DFT results

formula	symmetry	case	theory	remark	result	expt.
AgLaO2 (11-20) surface	P6_3/mmc	3.8 Å thick layer	r2SCAN	doubtful: it includes the strain energy of another functional's geometry	surface energy γ 0.7 J m-2	-
Ca3OSi	Imma	-	SevenNet-0+D3(BJ) (machine-learned potential)	-	mean atomic volume 20 Å3/atom	Ca3OSi (Pnma): volume = 20.98 Å³/atom (diffraction)